Computed values

compound & space group & functional & lowest zone-center optical phonon frequency (MLIP, imaginary shown as negative) [cm-1] & MLIP highest zone-center phonon frequency without the non-analytical correction [cm-1] & minimum phonon frequency over cell-doubling q-points with a machine-learned interatomic potential (negative values denote imaginary frequencies) [cm-1] & frequency of the most unstable phonon mode with a machine-learned interatomic potential (negative, or 0 if all modes are stable) [cm-1] & MLIP maximum phonon frequency [cm-1] & average phonon frequency from a machine-learning interatomic potential [cm-1] & experiment \\
\hline
strontium peroxide (SrO2) & I4/mmm & PET-MAD, harmonic, on a structure that the potential relaxed and DFT didn't & 133 & 903 & 47 & 0 & 910 & 263 & highest zone-centre phonon = 865 cm⁻¹ (powder, Raman) \\